orthorhombic Zn₅Ga₃Al₂As₅S₅ (space group Pmm2) / r²SCAN / shear modulus: 40 GPa / Young's modulus: 103 GPa
rhombohedral BHS (space group R3m), (112̄6) slab / r²SCAN+rVV10 / surface energy: 0.44 J/m²
orthorhombic ZnO (space group Immm) / r²SCAN / volume: 10.9 Å³ per atom [expt.: ZnO (P63mc): volume 11.90 Å³/atom (293 K, diffraction)]
orthorhombic K₂Hf₂Se₅ (space group Cmc2₁), (001) slab / r²SCAN (remark: perhaps lowered by a distortion) / surface energy: 0.31 J/m²
orthorhombic CdBe₂S₃ (space group Cmc2₁) / HSE06 / calculated least direct gap: 4.21 eV / calculated band gap with spin-orbit coupling: 4.18 eV
Gd2W4O15 (space group P21/c), U: 5, valence: 3 / r²SCAN+U, with Gd³⁺ and U = 5 eV / band gap with the 4f electrons by r2SCAN+U: 4.37 eV
trigonal TcGaAl (space group P3₂12) / r²SCAN+rVV10 / density: 7.61 g/cm³ / cohesive energy: 4.85 eV/atom / states at Fermi level: 0.626 per eV per atom
trigonal TaV₁₃S₂₆ (space group P3̄) / HSE06 / calculated band gap: 0.00 eV